crystal; symmetry; system; method; remark; result; experiment
4H-SiC; P6₃mc, no. 186; -; HSE06@PBE; -; theoretical direct band gap 4.417 eV; SiC (cubic, F-43m): smallest direct gap = 6.0 eV (300 K)
orthorhombic InAl₄As₄Sb; Imm2, no. 44; +1.2% [100] uniaxial strain; MACE-MPA-0 (machine-learned potential); -; "elastic strain energy 0.881 meV/atom; axial stress under uniaxial loading (tensile positive) 0.911 GPa"; -
orthorhombic SnGe; Fmmm, no. 69; -; PBE; -; mean atomic volume 24.1 Å³/atom; -
rhombohedral KBiO₃; R-3c, no. 167; -; PBE; -; mean atomic volume 15.4 Å³/atom; -
monoclinic TiMo₃Ge₈; Pm, no. 6; -1% [100] uniaxial strain; PBE; -; theoretical bandgap 0.00 eV; -
trigonal YCuTe₂; P3m1, no. 156; -; PBEsol; -; "lattice parameter along the a axis 4.293 Å; unit-cell parameter c 6.780 Å; ρ 6.256 g/cm3; average nearest-neighbour interatomic distance 2.675 Å; shortest center-to-vertex distance in the Cu coordination polyhedron 2.554 Å; largest Cu–ligand distance in the first coordination shell 2.589 Å"; -
TaNbCN; P3m1; +1.2% biaxial strain in the (11-20) plane; PBEsol; -; perpendicular strain ε⊥ along the (11-20) normal -1.555 %; -
tetragonal ZnO; P4/mmm, no. 123; (001) plane strained biaxially by +1.2%; rVV10; -; "elastic strain energy 5.972 meV/atom; mean in-plane stress (negative in compression) 5.379 GPa"; -
rhombohedral GeAl₂SnO₆; R3, no. 146; -; MACE-MPA-0 (machine-learned potential); without LO-TO splitting; top zone-centre optical mode 708 cm-1; -
cubic ZnS; -; (111) plane strained biaxially by +0.5%; MS2; -; mean atomic volume 19.7 Å³/atom; unstrained ZnS (F-43m): volume = 19.84 Å³/atom (diffraction)
rhombohedral Pr₂TiAlO₆; R-3, no. 148; +1% [0001] uniaxial strain; r²SCAN; -; largest local spin magnetic moment μ_spin 2.142 μB; -
monoclinic Y₆ScInN₈; C2/m, no. 12; +4.5% [100] uniaxial strain; PBEsol; doubtful; electron effective mass m* 0.26 m0; -
Ga2AlPAs2; Pm; -; MACE-MPA-0 (machine-learned potential); -; "polycrystalline shear modulus in the Voigt-Reuss-Hill approximation 38.27 GPa; Hill Young's modulus EH 98.52 GPa; VRH Poisson's ratio 0.287; Vickers hardness (empirical model) 5.779 GPa; isotropic aggregate VP 5.490 km s⁻¹; polycrystalline shear wave velocity 3.000 km s⁻¹"; -
CsCl-type AuLi; Pm-3m, no. 221; -; PBEsol; doubtful; mean atomic volume 14.7 Å³/atom; -
hexagonal In₂GaAlO₆; P-6m2, no. 187; (11-20) plane strained biaxially by +2%; LDA; -; electron effective mass m* 0.23 m0; -
CrWCuGa; P4mm; at 12 GPa; PBEsol; -; net spin moment 0.00 Bohr magnetons per atom; -
α-GaN; -; -; revPBE+D3(BJ); -; theoretical direct band gap 1.873 eV; band gap = 3.36 eV (hexagonal, 300 K)
orthorhombic Hf₂SeS; Imm2, no. 44; -; PBEsol; -; density of states within about 0.2 eV of the Fermi energy 0.074 states/eV per atom; -
ilmenite CdSnO3; R-3; -1.5% biaxial strain in the (0001) plane, other dimensions held; MACE-MPA-0 (machine-learned potential); -; "elastic strain energy 6.997 meV/atom; mean in-plane stress (negative in compression) -5.722 GPa"; -
trigonal Pt₃Pd₅Si₄; P3m1, no. 156; -; PBEsol; -; density of states within about 0.4 eV of the Fermi energy 0.270 states/eV per atom; -
Zn2GeSiN4; Pc; -; PET-OMat-S (machine-learned potential); -; E_form -0.54 eV atom⁻¹; -
orthorhombic GeSi₂O₆; C222, no. 21; (010) plane strained biaxially by +3%; PBE; -; mean atomic volume 15.2 Å³/atom; -
tetragonal WSnO₄; P4/mmm, no. 123; -; MACE-MPA-0 (machine-learned potential); without LO-TO splitting; top zone-centre optical mode 621 cm-1; WSnO4 (Pnna): highest zone-centre phonon = 778 cm⁻¹ (powder, micro-Raman spectroscopy)
ZnGeBr₆; -; free-standing 2D crystal, lattice fixed to that of CdGeBr₆; PBEsol; -; IP 7.05 eV; -
rhombohedral ScTlSe₂; R-3m, no. 166; ε = -3.6% along [0001], all other strain components zero; PBE; -; lowest zone-centre optic mode frequency (negative when imaginary) 52.06 cm-1; -
Sc3InN4; Pm-3m; -; r²SCAN; -; "polycrystalline shear modulus in the Voigt-Reuss-Hill approximation 144.4 GPa; Hill Young's modulus EH 351.1 GPa; C11 369.3 GPa; C12 123.8 GPa; C44 161.0 GPa"; -
orthorhombic CdZn₃Te₄; Amm2, no. 38; -; PBEsol; -; electron effective mass m* 0.08 m0; -
VS₂; -; free-standing 2D crystal; PET-OMAD-S (machine-learned potential); without LO-TO splitting; top zone-centre optical mode 442 cm-1; -
PdS2; Pbca; +1.6% biaxial strain in the (010) plane; PBE+D3(BJ); -; "density of states within about 0.4 eV of the Fermi energy 0.187 states/eV per atom; elastic strain energy 3.868 meV/atom; mean in-plane stress (negative in compression) 2.189 GPa"; -
YMnSi; P4/nmm; -; r²SCAN; -; net spin moment 0.65 Bohr magnetons per atom; -
tetragonal K₂TaSbO₆; P4/mmm, no. 123; -; PBEsol; without LO-TO splitting; top zone-centre optical mode 816 cm-1; -
trigonal TaSi₃C₄; P3m1, no. 156; -; GFN1-xTB (tight binding); without LO-TO splitting; top zone-centre optical mode 786 cm-1; -